Computed values

1. ordered PtSi0.25Ge0.75 (Pmm2): DFT (LDA) ΔHf 0.46 eV per atom
2. magnesite (MgCO3) (R-3c), -1.5% uniaxial strain along [1-100]: PET-OMat-S+D3(BJ) (machine-learned potential) atomic volume 9.3 Å³ per atom [measured: unstrained MgCO3 (R-3c): volume 9.31 Å³/atom (297 K, diffraction)]
3. CdI2-type GeI2 (P-3m1), +1.5% biaxial strain in the (0001) plane, other dimensions held: r2SCAN+rVV10 (remark: without LO-TO splitting) highest Γ-point phonon frequency 169 cm-1
4. ordered InP0.75Sb0.25 (I-42m): DFT-r2SCAN atomic volume 27.9 Å³ per atom
5. Ga3Al2Bi5 (I-4m2): DFT-PBEsol DOS within ~0.2 eV of EF 0.074 states/eV per atom
6. Sr3GeN3 (R-3): DFT-PBEsol (remark: doubtful: the gap is so narrow that the bands may be inverted) electron band mass 1.00 mₑ
7. tetragonal perovskite PbTiO3, [001], [100] shear strain component = +2.25%: DFT-HSE06 calculated minimum vertical band gap 4.003 eV
8. Cu2In (Cmcm), under 4 GPa: DFT-PBEsol atomic volume 14.2 Å³ per atom
9. Ba3In2O6 (I4/mmm), -1% uniaxial deformation along [110]: DFT-PBEsol (remark: without LO-TO splitting) highest Γ-point phonon frequency 559 cm-1
10. MgScPtAu (F-43m): DFT-r2SCAN density 10.95 g/cm³, avg. NN distance rNN 2.833 Å, lattice parameter a 6.542 Å, average of the 8 shortest interatomic distances from the Au site 2.833 Å
11. Al5N3As2 (R3m), in the Ga5N3As2 lattice: HISS calculated bandgap energy 0.00 eV
12. Mg2Cd2Zn2Te5Se (C2): PET-MAD-S 1.6 (machine-learned potential) shear sound speed (polycrystalline) 1.851 km/s, θD from elastic constants 196.2 K
13. Sr4AgAs (P2/m), in the Ba4AgAs lattice: HISS DOS within ~0.2 eV of EF 0.551 states/eV per atom
14. RuGa2 (Fddd): WC (remark: doubtful: the gap is so narrow that the bands may be crossed or inverted) calculated bandgap energy 0.13 eV [measured: optical gap 0.85 eV (300 K, direct)]
15. ZrSiO4 (I41/amd), under biaxial strain of +2% in the (110) plane: DFT-r2SCAN out-of-plane strain ε⊥ for the (110) orientation -2.358 %
16. BaAg2S2 (I4/mmm): WC ΔHf -0.90 eV per atom